[GGA-PBEsol] Hf2Zr2TiO10 (R-3m, #166): formation energy per atom = -3.35 eV atom⁻¹
[r2SCANh] MgGeSb2 (Pna21), +1% biaxial strain in the (001) plane, other dimensions held: calculated bandgap energy = 1.17 eV
[GFN1-xTB (tight binding)] Ge2Si (I4/mmm, #139) (remark: doubtful: it relaxed to a cell whose proportions differ from the given one's by over 8%): density of states within about 0.2 eV of the Fermi energy = 0.444 states/eV per atom, Fermi velocity averaged over the Fermi surface = 9.331 10⁵ m/s, energy difference ΔE with respect to the Imm2 phase = 503.2 meV per atom
[rigid-ion Morse (force field)] α-quartz SiO2 (P3221), +1.2% biaxial strain in the (10-10) plane: cell volume per atom = 12.9 Å3/atom; vs experiment: unstrained SiO2 (P3221): volume = 12.58 Å³/atom (298 K, diffraction)